compound & space group & functional & result & expt. \\
\hline
PtPdSb$_2$Se$_2$(010) & #29 & r²SCAN+rVV10 & specific surface energy 0.54 J/m2 & - \\
SnP2O7 & P212121 & r²SCAN+rVV10 & mean atomic volume 13.5 Å^3/atom & SnP2O7 (Pa-3): volume 14.04 Å³/atom (diffraction) \\
Sn$_2$Na$_3$GeP$_3$ & #8 & r²SCAN+rVV10 & formation energy per atom -0.35 eV per atom & - \\
VCuO$_4$ & #60 & r²SCAN+U & bulk modulus B 79 GPa & - \\